DFT results

1. tetragonal Na3PS4 (P-421c): revPBE+D3 (remark: the highest polar mode's) TO phonon wavenumber at the Brillouin zone centre 554 1/cm
2. Pd (Fm-3m): r2SCANh a-axis length 3.906 Å [lab value: a = 3.88 Å]
3. Tl2Te (thallium(I) telluride) (C2/c): AM05 ΔEf -0.26 eV/atom [lab value: formation enthalpy = -19.2 kcal/mol (298 K)]
4. MnI2 (manganese(II) iodide) (P-3m1): r2SCAN0 calculated Eg (direct) 5.22 eV [lab value: MnI2 (P-3m1): band gap = 4.4 eV (film, 1 layer, scanning tunnelling microscopy and spectroscopy)]
5. lanthanum hafnate pyrochlore: DFT (PBE) a-axis length 10.832 Å [lab value: a = 10.755 Å (pyrochlore, powder, calcined at 1400 °C, synchrotron XRD)]
6. Na2SiO3 (sodium metasilicate) (Cmc2_1): BLYP V/N 13.5 A^3/atom [lab value: volume = 12.58 Å³/atom (diffraction)]
7. Li2EuGeS4 (I-42m): r2SCAN+D3 (remark: in its own antiferromagnetic order) magnetic moment per atom 0.00 μB per atom
8. cubic Heusler GaMnNi2: PBE0 V/N 12.6 A^3/atom
9. farringtonite (magnesium phosphate): revPBE ΔEf -2.48 eV/atom [lab value: formation enthalpy = -3780.7 kJ/mol (farringtonite, 298 K)]
10. Cu2NiSn (Fm-3m): DFT (r2SCAN) a-axis length 6.004 Å [lab value: a = 5.958 Å (Cu2MnAl type)]
11. α-Fe2O3 (R-3c): PBE+D3 B0 175 GPa [lab value: bulk modulus = 207 GPa (hematite, 298 K, adiabatic, polycrystalline average)]
12. body-centered tetragonal niobium dioxide (I4_1/a): MS2 V/N 11.7 A^3/atom [lab value: volume = 11.69 Å³/atom (diffraction)]
13. Al5Co2 (P6_3/mmc): vdW-DF3-opt2 spin magnetic moment of Co 0.00 μ_B
14. LaRh (Cmcm): revPBE+D3 V/N 22.4 A^3/atom
15. scheelite-type lead tungstate, geometry: r2SCAN: G0W0 and the Bethe-Salpeter equation, for the lowest exciton, which may be dark or indirect (remark: estimated for the indirect exciton, with the direct one at 4.62 eV) calculated optical bandgap (Eg^opt) 4.53 eV [lab value: band gap = 3.9 eV (scheelite)]
16. CdSiP2 (cadmium silicon phosphide) (I-42d): HSE06+D3 (remark: the highest polar mode's) TO phonon wavenumber at the Brillouin zone centre 516 1/cm
17. Ni (nickel) (Fm-3m): rVV10 magnetic moment per atom 0.62 μB per atom [lab value: saturation moment per atom = 0.606 μB (at absolute zero)]
18. galena (lead sulfide): BLYP V/N 28.9 A^3/atom [lab value: volume = 26.06 Å³/atom (250 K, diffraction)]
19. AsSe2Tl (P2_1/c): PBE0 (remark: it relaxed far from the starting structure) calculated Eg (direct) 2.45 eV
20. alpha-quartz GeO2 (P3121): hybrid DFT (HSE06) V/N 14.1 A^3/atom [lab value: volume = 13.53 Å³/atom (diffraction)]
21. PrPt2 (Fd-3m): DFT (PBEsol) V/N 19.2 A^3/atom [lab value: volume = 19.09 Å³/atom (diffraction)]
22. Ag7AsS6 (P213), on the r2SCAN structure: HISS calculated VBM–CBM gap 1.92 eV
23. LiCrGe2O6 (P21/c): SCAN spin magnetic moment of Cr 2.36 μ_B [lab value: ordered moment = 2.33 μB (monoclinic pyroxene, low-temperature, powder, for Cr, neutron diffraction)]
24. B1 magnesium oxide: SCAN a-axis length 4.185 Å [lab value: a = 4.21 Å (powder, X-ray diffraction)]
25. wurtzite InN (P63mc): DFT (PBE) ΔEf 0.11 eV/atom [lab value: formation enthalpy = -17 kJ/mol]
26. CrCl3 (chromium(III) chloride) (C2/m): DFT (PBE) a-axis length 6.062 Å, cell length b 10.498 Å, lattice parameter c 6.995 Å, beta 105.70 deg [lab value: a = 5.959, b = 10.321, c = 6.114 Å (monoclinic layered, 298 K, single crystal diffraction, on the paper's own axes)]
27. sellaite (magnesium fluoride): r2SCAN0 aggregate shear modulus 57.8 GPa, isotropic modulus of elasticity E 148 GPa, Poisson coefficient ν in the isotropic approximation 0.277, elastic stiffness constant C11 151 GPa, elastic stiffness constant C12 100 GPa, elastic stiffness constant C13 68.4 GPa [lab value: shear modulus = 54.66 GPa (tetragonal), Young's modulus = 114.37 GPa (ceramic, Irtran 1, hot-pressed), Poisson's ratio = 0.26 (rutile, single crystal), C11 = 137 GPa (tetragonal, single crystal, 298 K), C12 = 90 GPa (298 K, ultrasonic pulse superposition), C13 = 62 GPa (single crystal)]
28. Co3S4 (tricobalt tetrasulfide) (Fd-3m): PBE+U a-axis length 9.599 Å [lab value: a = 9.401 Å (linnaeite, spinel type, 298 K, X-ray diffraction)]
29. body-centered cubic tantalum: HSE06+D3 magnetic moment per atom 0.00 μB per atom
30. rhombohedral antimony telluride (R-3m): BEEF-vdW (remark: without LO-TO splitting) top zone-centre optical mode 161 1/cm [lab value: highest zone-centre phonon = 165 cm⁻¹ (rhombohedral, Raman spectroscopy)]
31. NdScO3 (Pnma): hybrid DFT (HSE06) V/N 12.9 A^3/atom [lab value: volume = 12.91 Å³/atom (diffraction)]
32. rock-salt BaO (Fm-3m): DFT (r2SCAN) cohesive energy (Ec) 5.19 eV/atom [lab value: cohesive energy = 235 kcal/mol (six-coordinate structure)]